rhombohedral GdBrF2 (space group R-3m, rhombohedral) by r2SCAN+rVV10 => formation energy -3.7 eV per atom
orthorhombic AgCuZrS3 (space group Pnma, orthorhombic) by DFT (r2SCAN) => formation energy -1.0 eV per atom
monoclinic Sc2Nb4Ga3C3 (space group C2/c, monoclinic) by DFT (r2SCAN) => formation energy -0.7 eV per atom
hexagonal TbPtP (space group P-6m2, hexagonal) by DFT (r2SCAN) => formation energy -1.5 eV per atom
Ag2AuAlF6 (space group C2/m) by DFT (r2SCAN) => formation energy -2.2 eV per atom
orthorhombic SrRhGa2 (space group Cmcm, orthorhombic) by DFT (r2SCAN) => formation energy -0.7 eV per atom
TaV5C6 (space group C2/m) by DFT (r2SCAN) => formation energy -0.5 eV per atom
cubic HfNiSb (space group F-43m, cubic) by DFT (r2SCAN) => formation energy -0.6 eV per atom
rhombohedral CsGeAt3 (space group R3m, rhombohedral) by r2SCAN+rVV10 => formation energy -0.8 eV per atom
monoclinic CsCeS3 (space group C2/m, monoclinic) by r2SCAN+rVV10 => formation energy -1.7 eV per atom
orthorhombic HfCo (space group Cmcm, orthorhombic) by DFT (r2SCAN) => formation energy -0.3 eV per atom; vs measured: HfCo (Pm-3m): formation enthalpy = -85.7 kJ/mol (by direct synthesis calorimetry)
monoclinic Ca2Sc3Sn4 (space group P21/c, monoclinic) by DFT (r2SCAN) => formation energy -0.8 eV per atom
rhombohedral Sr3In2(SeO3)6 (space group R-3c, rhombohedral) by DFT (r2SCAN) => formation energy -1.7 eV per atom
orthorhombic Sr2GeTe4 (space group Ama2, orthorhombic) by r2SCAN+rVV10 => formation energy -1.2 eV per atom
tetragonal Y4Bi2N (space group I4/mmm, tetragonal) by r2SCAN+rVV10 => formation energy -1.1 eV per atom
triclinic Cr4Si4O13 (space group P-1, triclinic) by r2SCAN+U => formation energy -2.6 eV per atom
TiIrCuSn (space group F-43m) by DFT (r2SCAN) => formation energy -0.4 eV per atom
orthorhombic ScZr2NiAg2Al3 (space group Amm2, orthorhombic) by DFT (r2SCAN) => formation energy -0.4 eV per atom
rhombohedral KRaCl3 (space group R-3, rhombohedral) by r2SCAN+rVV10 => formation energy -2.6 eV per atom
Mg5Ir3 (space group Cmmm) by DFT (r2SCAN) => formation energy -0.3 eV per atom
tetragonal ZrNi2Ir (space group P4/mmm, tetragonal) by DFT (r2SCAN) => formation energy -0.6 eV per atom
monoclinic Na2NpSnO6 (space group P21/c, monoclinic) by DFT (r2SCAN) => formation energy -2.4 eV per atom
cubic Li6NiF8 (space group Fm-3m, cubic) by r2SCAN+U => formation energy -3.0 eV per atom
tetragonal La2RhZn3Ge4 (space group P-4m2, tetragonal) by DFT (r2SCAN) => formation energy -0.6 eV per atom